First-principles data

## Hf2InAl (P4/mmm)
GGA-PBEsol results
V/N: 19.5 Å3/atom

## 1T-PtS2
rVV10 results
V/N: 19.1 Å3/atom
experiment: volume 18.26 Å³/atom (diffraction)